First-principles data

[PBE+D3(BJ)] ScSbSeTe2 (R3m) (remark: doubtful): DOS within ~0.4 eV of EF = 0.061 states/eV per atom
[LAK] CsSbO2(001) slab (C2/c), t_film = 7.1 Å: calculated bandgap = 2.86 eV
[MACE-MPA-0 (machine-learned potential)] CuPtCo (P3m1): cell volume per atom = 13.2 Å³ per atom
[PBE+D3(BJ)] 1T-titanium diselenide, 2D sheet, 1-layer: cleavage energy = 0.57 J/m2
[PBEsol+D3(BJ)] Al4P3As (R3m), neutral point defect Va(P) (site 2 of 3), 32-atom cell, chemical potentials of the pure elements (remark: doubtful: it includes the strain energy of another functional's geometry): E_f = 4.28 eV
[GGA-PBE] AlScGaInO6 (Cm): static relative permittivity = 13.6
[r²SCAN] InKTe2 (I4/mcm): cell volume per atom = 35.2 Å³ per atom; vs lab value: volume 33.78 Å³/atom (296 K, diffraction)
[PBE+D3(BJ)] WTaS2Se2 (Pm): formation enthalpy = -0.87 eV/atom
[GGA-PBEsol] titanium monosilicide, (010) surface slab, thickness ~8 Å, Zr replacing the outermost Ti atoms: average nearest-neighbour interatomic distance = 2.634 angstrom, thickness between the outermost atoms = 6.854 angstrom, separation between a replacement atom and the closest atom in the rest of the thin film = 2.651 angstrom
[GGA-PBEsol] inverse Heusler RuMn2Si, neutral point defect Va(Mn) (next to 4 Mn and 4 Si), 32-site supercell (remark: doubtful): average nearest-neighbor outward relaxation at the defect site = -0.066 angstrom, largest displacement magnitude among host-lattice atoms = 0.068 angstrom
[GGA-PBE] V2ZrHfS8 (C2/m) (remark: doubtful: it includes the strain energy of another functional's geometry): formation enthalpy = -1.21 eV/atom
[PW91] CoFe3B4 (Pm), point defect P(B) (site 3 of 4), dopant: P, 25%: DOS within ~0.4 eV of EF = 0.717 states/eV per atom, spin polarization P close to the Fermi level = -31.40 %, total magnetic moment per cell = 1.171 μ_B, largest local magnetic moment (spin contribution) = 0.748 μ_B